Calculated properties

## B2 potassium hydride, (001)-plane biaxial strain: +2.4%, cell clamped out of plane
LDA results
ε_s: 10.6

## RbCeS2 (No. 166), -1.2% uniaxial deformation along [1-100]
PBEsol+SOC results
calculated band gap: 0.00 eV

## La2ZnGa (No. 25)
HSE06 results
enthalpy of formation: -0.49 eV/atom

## RbLiPdF6 (P312)
r2SCAN results
calculated direct gap E_g,dir: 2.855 eV

## La2CuGeAl6 (No. 99)
HISS results
atomic volume: 20.1 Å³ per atom

## NbNiCu (No. 107)
HSE06 results
remark: without LO-TO splitting
highest-frequency Γ mode without LO–TO splitting: 259 cm^-1

## Cd3HgSb4As3P (R3m)
MACE-MPA-0 (machine-learned potential) results
enthalpy of formation: 0.10 eV/atom

## Mg2MnHf3Ir6 (No. 71)
vdW-DF results
magnetization M: 0.41 μB per atom

## Ac4N2SeO2 (No. 12)
MACE-MPA-0 (machine-learned potential) results
remark: doubtful: the cell and its end members may not have kept one structure
alloy formation enthalpy from the C2/m parent compounds Ac4N2O3 and Ac4N2Se3: 47.08 meV per atom

## Cu4InSn (F-43m)
PBEsol results
room-temperature resistivity: 8.6 micro-ohm cm

## LaScIn2O6 (No. 148), -1.6% uniaxial deformation along [11-20]
r2SCAN results
strain averaged over the two transverse directions: 0.488 %

## GaAl4Sb5 (No. 8)
HSE06 results
speed of sound (longitudinal, polycrystalline): 4.734 km/s
v_t (polycrystal): 2.729 km/s
θ_D^el: 292.7 K

## CuAsS (P-3m1), -2.4% biaxial strain in the (10-10) plane
r2SCAN results
atomic volume: 18.8 Å³ per atom
measured: unstrained CuAsS (Pnma): volume = 19.35 Å³/atom (298 K, diffraction)

## Mg3V2O8 (Cmce), +1% biaxial strain in the (001) plane, other dimensions held
PBEsol results
energy relative to the unstrained structure: 1.796 meV per atom
average in-plane stress (tensile positive): 2.542 GPa

## tetrapalladium sulfide (No. 114), +1% uniaxial deformation along [110]
LDA results
electronic density of states near the Fermi level (within about 0.2 eV): 0.539 states/eV per atom

## Zn2SnPbSb4 (No. 82), pressure: 6 GPa
PET-OMat-S (machine-learned potential) results
remark: without LO-TO splitting
highest-frequency Γ mode without LO–TO splitting: 233 cm^-1